{"formula": "Np2Pd2In", "sg": "P4/mbm", "xc": "r²SCAN", "atomic volume [Å³ per atom]": 23.1}
{"formula": "RbHgTaBr6", "sg": "P-31c", "xc": "r2SCAN+rVV10", "atomic volume [Å³ per atom]": 37.2}
{"formula": "Ba3Ir2Ga3", "sg": "Cmcm", "xc": "r²SCAN", "atomic volume [Å³ per atom]": 27.0}
{"formula": "NbVPt4", "sg": "Pmmm", "xc": "r²SCAN", "atomic volume [Å³ per atom]": 15.2}
{"formula": "LaAu2Zn", "sg": "Pnma", "xc": "r²SCAN", "atomic volume [Å³ per atom]": 21.3}
{"formula": "KAuPSeS2", "sg": "C2/m", "xc": "r2SCAN+rVV10", "atomic volume [Å³ per atom]": 24.6}
{"formula": "LaAu2Ga3", "sg": "C2/m", "xc": "r²SCAN", "atomic volume [Å³ per atom]": 20.7}
{"formula": "KIrCl6", "sg": "F-43m", "xc": "r2SCAN+rVV10", "atomic volume [Å³ per atom]": 27.1}
{"formula": "Cs2TiNb6O18", "sg": "P-3m1", "xc": "r²SCAN", "atomic volume [Å³ per atom]": 15.1}
{"formula": "AgMnTe3", "sg": "C2/c", "xc": "r2SCAN+rVV10", "atomic volume [Å³ per atom]": 27.1}
{"formula": "ZrRhPtAu", "sg": "Pmmm", "xc": "r²SCAN", "atomic volume [Å³ per atom]": 16.4}
{"formula": "Lu2Ge2O7", "sg": "P-1", "xc": "r²SCAN", "atomic volume [Å³ per atom]": 12.2, "measured": "Lu2Ge2O7 (P41212): volume 12.57 Å³/atom (diffraction)"}
{"formula": "FrSiS3", "sg": "Cc", "xc": "r2SCAN+rVV10", "atomic volume [Å³ per atom]": 29.1}
{"formula": "Ca2IrC", "sg": "P4/mmm", "xc": "r²SCAN", "atomic volume [Å³ per atom]": 24.9}
{"formula": "LaPdZnSi2", "sg": "I-4m2", "xc": "r²SCAN", "atomic volume [Å³ per atom]": 18.2}
{"formula": "La2Rh3IrGe4", "sg": "P-4m2", "xc": "r²SCAN", "atomic volume [Å³ per atom]": 18.6}